First-principles data

- hexagonal LiCaBO3 (lithium calcium borate) [P6_3/m]: r2SCAN mean atomic volume 11.4 Å^3/atom; vs experiment: LiCaBO3 (Pbca): volume 10.30 Å³/atom (diffraction)
- tetragonal AgTl2SbSe4 [I-42m]: r2SCAN+rVV10 mean atomic volume 27.6 Å^3/atom
- tetragonal RbClO4 (rubidium perchlorate) [I4_1/amd]: r2SCAN mean atomic volume 16.3 Å^3/atom; vs experiment: RbClO4 (Pnma): volume 16.82 Å³/atom (diffraction)
- beta-copper(II) pyroarsenate: r2SCAN mean atomic volume 12.4 Å^3/atom; vs experiment: Cu2As2O7 (C2/c): volume 12.40 Å³/atom (293 K, diffraction)
- LaEu2F7 [Imm2]: r2SCAN mean atomic volume 14.7 Å^3/atom
- orthorhombic BeNiB [Cmcm]: r2SCAN mean atomic volume 8.0 Å^3/atom
- tetragonal NH4Br (ammonium bromide) [P4/nmm]: PBE mean atomic volume 12.7 Å^3/atom; vs experiment: volume 11.70 Å³/atom (diffraction)
- TaOsSi [P-62m]: r2SCAN mean atomic volume 14.8 Å^3/atom
- hexagonal GaFeMn3S6 [P6_3]: HSE06 mean atomic volume 23.1 Å^3/atom
- trigonal CoHf4P [P321]: r2SCAN mean atomic volume 18.0 Å^3/atom
- Na3ICl2 [C2/c]: PBE mean atomic volume 32.4 Å^3/atom
- Lu2YPt2 [P21/m]: r2SCAN mean atomic volume 24.4 Å^3/atom
- monoclinic Hf2O5H2 [P2_1/m]: HSE06 mean atomic volume 10.2 Å^3/atom
- AlV2O4 [Fd-3m]: PBE mean atomic volume 10.1 Å^3/atom; vs experiment: volume 9.82 Å³/atom (diffraction)
- NaRa2OsO6 [R-3m]: r2SCAN mean atomic volume 15.1 Å^3/atom
- monoclinic LiNiO2 (lithium nickelate) [C2/m]: r2SCAN+U+rVV10 mean atomic volume 8.3 Å^3/atom
- monoclinic AuRbBr3 [C2/m]: r2SCAN+rVV10 mean atomic volume 32.6 Å^3/atom; vs experiment: volume 33.93 Å³/atom (diffraction)
- Sr2TlGa [Fm-3m]: r2SCAN mean atomic volume 31.4 Å^3/atom
- cubic YLiCs2H6 [Fm-3m]: r2SCAN mean atomic volume 18.3 Å^3/atom
- cubic Co2CaCsO6 [Fm-3m]: r2SCAN mean atomic volume 11.4 Å^3/atom
- orthorhombic WMnCl5 [C222_1]: r2SCAN+U+rVV10 mean atomic volume 24.7 Å^3/atom
- tetragonal Li2NaPO4 [I-42m]: HSE06 mean atomic volume 10.4 Å^3/atom; vs experiment: Li2NaPO4 (Pnma): volume 10.57 Å³/atom (diffraction)
- rhombohedral TaTi3C2N2 [R-3m]: r2SCAN mean atomic volume 10.1 Å^3/atom
- orthorhombic Mo4Na3O13 [Fmm2]: r2SCAN mean atomic volume 12.2 Å^3/atom